{"formula": "LaIrSi3", "sg": "I4mm", "expt.": "volume 17.99 Å³/atom (diffraction)", "xc": "r2SCAN meta-GGA", "volume [Å³/atom]": 18}
{"formula": "BeCO3", "sg": "Cc, #9", "xc": "r²SCAN+rVV10", "volume [Å³/atom]": 10}
{"formula": "TiBeP2", "sg": "P3m1", "xc": "r2SCAN meta-GGA", "volume [Å³/atom]": 15}
{"formula": "In2Zr3S8Br2", "sg": "C2/m, #12", "xc": "r²SCAN+rVV10", "volume [Å³/atom]": 25}
{"formula": "P4S", "sg": "Amm2, #38", "xc": "HSE06+D3", "volume [Å³/atom]": 20}
{"formula": "CaLa5In2 intermetallic", "sg": "I4/mmm, #139", "xc": "DFT (PBEsol)", "volume [Å³/atom]": 31}
{"formula": "Sr2NI", "sg": "R-3m, #166", "expt.": "volume 26.69 Å³/atom (150 K, diffraction)", "xc": "r²SCAN+rVV10", "volume [Å³/atom]": 27}
{"formula": "TlPbSF", "sg": "R3m, #160", "xc": "r²SCAN+rVV10", "volume [Å³/atom]": 24}
{"formula": "Pt2InAs", "sg": "P-6m2", "xc": "DFT (PBEsol)", "volume [Å³/atom]": 19}
{"formula": "BaNi2", "sg": "P21/m", "xc": "r2SCAN meta-GGA", "volume [Å³/atom]": 28}
{"formula": "ZnCN2", "sg": "R-3m, #166", "expt.": "ZnCN2 (I-42d): volume 13.16 Å³/atom (293 K, diffraction)", "xc": "r²SCAN+rVV10", "volume [Å³/atom]": 10}
{"formula": "PdBe4Cd intermetallic", "sg": "F-43m, #216", "xc": "r2SCAN meta-GGA", "volume [Å³/atom]": 11}